| Formula | Space group | System | experiment | Theory | Remark | Result |
|---|---|---|---|---|---|---|
| Co1 Ge2 Y1 | Cmcm | (001)-oriented surface, 4.1 Å thick film | - | PBEsol | - | near-Fermi-level density of states (DOS, window half-width ≈ 0.2 eV) 0.790 states/eV per atom |
| titanium dioxide-II | - | - | TiO2 (P42/mnm): volume = 10.40 Å³/atom (diffraction) | SevenNet-0 (machine-learned potential) | - | cell volume per atom 11 A^3/atom |
| MgNi4O8 | R-3m | - | - | r2SCAN | - | highest spin moment of any atom 1.671 μ_B |
| As1 Cu1 Te3 | Cmc2₁ | (110)-oriented surface, 12.4 Å thick film | - | PBEsol | - | workfunction 4.6 eV |
| Rh1 Sn1 Y2 | P2₁/m | - | - | HSE06 | doubtful: it includes the strain energy of another functional's geometry | ΔEf -1.0 eV per atom |
| K4Si2As3P | Cm | - | - | PBEsol | - | ΔEf -0.5 eV per atom |
| Fe2 O4 Y1 | C2/m | neutral V_Y center, 28 atoms/cell | - | PBEsol | - | near-Fermi-level density of states (DOS, window half-width ≈ 0.4 eV) 0.505 states/eV per atom; spin polarization around the Fermi energy 6.41 %; net spin magnetic moment per cell 0.235 μ_B; highest spin moment of any atom 3.400 μ_B |
| ordered In₀.₅Al₀.₅P₀.₂₅Sb₀.₇₅ | Cmm2 | - | - | HSE06 | - | Debye temperature (elastic) 271.3 K |